Calculated properties

| formula | symmetry | system | expt. | functional | remark | result |
|---|---|---|---|---|---|---|
| GaGeSb | R-3m | (11-20) surface, 8.4 Å film | - | PBEsol | - | DOS near E<sub>F</sub> (about ±0.2 eV) 0.231 states/eV per atom |
| Sr<sub>2</sub>TcO<sub>4</sub>(001) surface | I4/mmm, No. 139 | film 19.2 angstroms in thickness | - | SevenNet-l3i5 (machine-learned potential) | - | specific surface energy 0.62 J/m² |
| ordered Mg<sub>0.25</sub>Zn<sub>0.75</sub>S<sub>0.875</sub>Se<sub>0.125</sub> | Cm, No. 8 | point defect V<sub>Mg</sub><sup>0</sup> (site 2 of 2), cell size N<sub>atoms</sub> = 32 | - | r²SCAN+rVV10 | doubtful: the moment doesn't fit the electron count, so bands are partly filled on this k-mesh | total spin moment m<sub>s</sub> of the cell 1.851 Bohr magnetons; largest local magnetic moment (spin contribution) 0.387 Bohr magnetons |
| barium zinc oxysulfide(100) surface | Pca2<sub>1</sub>, No. 29 | film 9.4 angstroms in thickness | - | HSEsol | - | electron affinity χ 1.81 eV |
| Sr<sub>6</sub>RhPt | P-31c, No. 163 | point defect Ag<sub>Pt</sub>, 1 out of 4 | - | HSE06 | - | DOS near E<sub>F</sub> (about ±0.4 eV) 0.542 states/eV per atom |
| ScFeAl<sub>2</sub> | P4/mmm, No. 123 | - | - | PET-OMat-S (machine-learned potential) | doubtful: it relaxed to a cell whose proportions differ from the given one's by over 8% | mean atomic volume 15.4 Å³ per atom |
| barium zirconate(10-10) surface | R-3c, No. 167 | film 3.4 angstroms in thickness | - | HSE06 | - | specific surface energy 0.87 J/m² |
| Sc<sub>4</sub>ZrAg(110) surface | P4/mmm, No. 123 | film 9.0 angstroms in thickness | - | HSEsol | - | DOS near E<sub>F</sub> (about ±0.2 eV) 0.952 states/eV per atom |
| HfTaMn<sub>2</sub> | P4/mmm, No. 123 | point defect Zr<sub>Hf</sub>, 1 out of 8 | - | r2SCAN | - | DOS near E<sub>F</sub> (about ±0.4 eV) 0.754 states/eV per atom; spin polarisation in the vicinity of the Fermi level -49.23 %; total spin moment m<sub>s</sub> of the cell 4.263 Bohr magnetons; largest local magnetic moment (spin contribution) 0.542 Bohr magnetons |
| zincblende indium phosphide | - | - | volume 25.27 Å³/atom (diffraction) | MACE-MPA-0 (machine-learned potential) | - | mean atomic volume 26.7 Å³ per atom |
| gray antimony (Sb) | - | point defect Ni<sub>Sb</sub>, 1 out of 32 | - | PET-OMat-S (machine-learned potential) | - | ΔE<sub>sub</sub> 1.00 eV |
| Li3Hg2In3SeS7 | P1 | - | - | TPSS | doubtful: it includes the strain energy of another functional's geometry | ΔH<sub>mix</sub> relative to Li<sub>3</sub>Hg<sub>2</sub>In<sub>3</sub>Se<sub>8</sub> (P-4) and Li<sub>3</sub>Hg<sub>2</sub>In<sub>3</sub>S<sub>8</sub> (P-4) 4.838 meV per atom |
| Hf<sub>4</sub>TaN<sub>4</sub>(001) surface | I4/m, No. 87 | film 4.5 angstroms in thickness | - | PBEsol | - | specific surface energy 1.89 J/m² |
| Li<sub>3</sub>Ba<sub>2</sub>NbN<sub>4</sub>(001) surface | C2/c, No. 15 | film 4.8 angstroms in thickness | - | HSE06 | - | specific surface energy 0.76 J/m² |
| ordered CdSe<sub>0.25</sub>Te<sub>0.5</sub>S<sub>0.25</sub> | Pm, No. 6 | - | - | LDA | - | Hill shear modulus 14.90 GPa; Young's modulus (Voigt–Reuss–Hill average) 40.71 GPa; largest normal-mode wavenumber at the simulation cell's Brillouin-zone center 261.2 1/cm; Poisson's ratio (Voigt–Reuss–Hill average) 0.366; longitudinal sound velocity v<sub>l</sub> (polycrystalline) 3.512 km s⁻¹; polycrystalline transverse sound velocity 1.614 km s⁻¹ |
| Zr<sub>4</sub>AlGe<sub>7</sub> | C2, No. 5 | point defect Al<sub>Ge</sub><sup>0</sup> (site 5 of 5), cell size N<sub>atoms</sub> = 48 | - | HSE06 | - | DOS near E<sub>F</sub> (about ±0.4 eV) 0.194 states/eV per atom |
| T2-Ta5B2Si | I4/mcm | neutral Si-on-B antisite, 32-atom cell | - | PBEsol | - | DOS near E<sub>F</sub> (about ±0.4 eV) 0.315 states/eV per atom |
| TaNbMoP<sub>3</sub> | P3m1, No. 156 | point defect N<sub>P</sub> (next to 3 Nb and 3 Ta), 1 out of 12 | - | MS1 | - | DOS near E<sub>F</sub> (about ±0.4 eV) 0.343 states/eV per atom |
| Ti8CN4 | R-3m | neutral Ar interstitial, 26-atom cell | - | r²SCAN+D3(BJ) | - | DOS near E<sub>F</sub> (about ±0.4 eV) 0.519 states/eV per atom |
| Nb<sub>3</sub>VN<sub>4</sub>(11-20) surface | P3m1, No. 156 | film 6.2 angstroms in thickness | - | HSE06 | - | electron affinity χ 3.70 eV |
| Ba<sub>3</sub>AuAg<sub>3</sub>(100) surface | C2/m, No. 12 | film 11.2 angstroms in thickness | - | r²SCAN+SOC | doubtful: it includes the strain energy of another functional's geometry | specific surface energy 0.49 J/m² |
| V<sub>2</sub>NbTa<sub>2</sub>C<sub>5</sub>(110) surface | I4/mmm, No. 139 | film 4.3 angstroms in thickness | - | r2SCAN | - | specific surface energy 1.63 J/m² |
| Ba<sub>2</sub>InGaO<sub>5</sub> | Cm, No. 8 | - | - | PBEsol | - | reciprocal of the direction-averaged inverse hole effective mass 3.758 m_e; ΔH<sub>mix</sub> relative to Ba<sub>2</sub>In<sub>2</sub>O<sub>5</sub> (C2/m) and Ba<sub>2</sub>Ga<sub>2</sub>O<sub>5</sub> (C2/m) 16.11 meV per atom |
| BaCaZn(110) surface | P4/nmm, No. 129 | film 10.9 angstroms in thickness | - | PBEsol | - | work function φ 2.63 eV |
| corundum-type indium sulfide | - | point defect As<sub>In</sub>, 1 out of 12 | undoped In2S3 (β, I41/amd): band gap 2.0 eV (direct) | r2SCAN | - | computed maximum gap around the Fermi energy 1.099 eV; computed energy separation between the highest filled and lowest empty states 1.099 eV |
| ordered Hf<sub>0.125</sub>Zr<sub>0.875</sub>N | C2/m, No. 12 | point defect Se<sub>N</sub> (site 4 of 4), 1 out of 24 | - | r²SCAN+SOC | doubtful: it includes the strain energy of another functional's geometry | ΔE<sub>sub</sub> 4.03 eV |
| Sc<sub>2</sub>HfB<sub>6</sub> | P6/mmm, No. 191 | point defect V<sub>Sc</sub><sup>0</sup>, 27-atom simulation cell, with respect to the elemental phases | - | WC | doubtful: it includes the strain energy of another functional's geometry | formation enthalpy 5.64 eV |
| BaMgAu<sub>2</sub>Ga(100) surface | I-4m2, No. 119 | film 8.9 angstroms in thickness | - | r2SCAN | - | work function φ 3.15 eV |
| Ti2WCo3Ge3 | Amm2 | (010) surface, 10.5 Å film | - | r2SCAN | - | DOS near E<sub>F</sub> (about ±0.2 eV) 0.427 states/eV per atom; spin polarisation in the vicinity of the Fermi level 13.09 %; largest local magnetic moment (spin contribution) 1.699 Bohr magnetons |
| VAlO<sub>3</sub>(100) surface | P2<sub>1</sub>/m, No. 11 | film 4.9 angstroms in thickness | - | r2SCAN | not the ground state | specific surface energy 1.55 J/m² |
| tin ditelluride | I4/mmm, No. 139 | point defect Bi<sub>Sn</sub>, 1 out of 10 | - | r²SCAN+rVV10 | - | unit-cell parameter a 4.385 Å; cell length c 19.85 Å; mean dopant–neighbour distance over the 5 closest atoms 3.094 Å; ΔV/V (per-atom volumes) 0.414 % |
| Al3GaSe4TeS | Pm | - | - | HSE06 | - | computed bandgap energy 2.67 eV |